Simulation summary

wurtzite InN (P63mc), Pb substituting for In, 5.56% Pb by PBE -> lattice parameter a 3.593 Å, lattice parameter c 5.818 Å, average bond length at the dopant site (4 nearest neighbors) 2.250 Å, volume change per atom 1.208 %
Ni2Cu (100) (#139), film thickness 3.7 Å by PBEsol -> surface energy σ 2.40 J m⁻²
AuCuSb (#25) by PET-OMat-S (machine-learned potential) -> lowest zone-centre optic mode frequency (negative when imaginary) 17.28 1/cm
LaNiSi (100) (#109), film thickness 4.2 Å by PBE -> mean density of states in a window of roughly ±0.2 eV centred on EF 0.936 states/eV per atom
TiMoN (#109) by PBEsol -> lattice parameter a 4.187 Å, lattice parameter c 8.086 Å, crystal density 7.394 g/cc, mean NN distance 2.036 Å, smallest interatomic separation 2.027 Å
Na3Cl2Br (#139) by PBEsol+D3 -> theoretical maximum gap around the Fermi energy 4.697 eV, theoretical highest occupied to lowest unoccupied eigenvalue gap 4.697 eV
ordered CdS0.25Se0.75 (#156) by r2SCAN -> lattice parameter a 4.299 Å, lattice parameter c 14.02 Å
TaRuNiAl (P4mm), (110) surface, 10.7 Å film by PBE -> mean density of states in a window of roughly ±0.2 eV centred on EF 0.874 states/eV per atom
zinc-blende gallium monoarsenide, V_As⁰, calculated in a cell of 32 atoms by PBEsol -> average outward displacement of the defect's nearest neighbors -0.266 Å, max. displacement of host atoms 0.266 Å
greenockite (cadmium(II) sulfide), V_S⁰, calculated in a cell of 36 atoms by r2SCAN -> theoretical maximum gap around the Fermi energy 1.968 eV, theoretical highest occupied to lowest unoccupied eigenvalue gap 1.968 eV; vs measured: undoped CdS (P63mc): band gap = 2.42 eV
antimony(III) selenide (#62) by PBE+D3(BJ) -> hole effective mass (harmonic mean over directions) 0.408 m_0
4H-Ge (P63/mmc), (0001) surface, 6.7 Å film, hydrogen-capped by LAK -> theoretical band gap 1.13 eV
CuSnP2 (110) (#122), film thickness 7.9 Å by PET-OMAD-S (machine-learned potential) -> surface energy σ 0.80 J m⁻²
Au3NbSe3S (#160), Mo_Nb, 1 of 4 replaced by r2SCAN -> total spin moment per cell 0.926 μB, highest spin magnetic moment among all atomic sites 0.645 μB
CaInAl2As (#156), Pb_Al (4-fold site), 1 of 12 replaced by PBE -> substitutional energy 0.51 eV
ordered KIn0.5Al0.5 (#119) by PBE -> mean density of states in a window of roughly ±0.4 eV centred on EF 0.144 states/eV per atom
alpha-trilithium nitride by r2SCAN (remark: doubtful: it includes the strain energy of another functional's geometry) -> ΔHf -0.41 eV/atom; vs measured: formation enthalpy = -165 kJ/mol (298 K)
HfTiN (010) (#31), film thickness 10.4 Å by PBE -> surface energy σ 2.69 J m⁻²
Ge2SiP3 (Cm) by r2SCAN+rVV10 -> theoretical minimum vertical band gap 0.526 eV
orthorhombic silver(I) sulfate (001) (#70), film thickness 9.2 Å by LAK -> IP 6.72 eV
Ta2Co (101) (#140), film thickness 7.7 Å by PBE -> work function 4.28 eV
InAl2P2As (P3m1) by revTPSS -> electron effective mass m* 0.33 m_0
D022 zirconium trialuminide (#139) by r2SCAN -> mean density of states in a window of roughly ±0.2 eV centred on EF 0.320 states/eV per atom, average electron speed at the Fermi level 6.413 10⁵ m/s
Cd5ZnS3Se3 (P3m1), neutral Li interstitial, 48-atom cell, from the pure elements by BLYP (remark: doubtful: it includes the strain energy of another functional's geometry) -> E_form -0.22 eV
WSSe (#8), nanosheet, layer count 2 by LDA (remark: doubtful) -> IP 5.29 eV
Ga5Al3N8 (P3m1) by PBEsol -> lattice parameter a 3.155 Å, lattice parameter c 20.46 Å
HfMoC (11-20) (#156), film thickness 7.8 Å by RPBE -> work function 3.26 eV
Cs5RbCl6 (#164), V_Cl⁰ (site 1 of 3), 36-atom supercell, elemental reference states by PBE+D3 (remark: doubtful: it includes the strain energy of another functional's geometry) -> E_form 5.77 eV
CsBi2 (#227), Mg_Bi, 1 of 16 replaced by LDA -> mean density of states in a window of roughly ±0.4 eV centred on EF 0.443 states/eV per atom
GaAlNAs (#156) by PET-OMat-S (machine-learned potential) -> V/N 17.0 Å³/atom
Cd2HgS2Se (#8) by LDA -> ΔHf -0.50 eV/atom
Ge2SSe (Pm) by LDA -> V/N 20.5 Å³/atom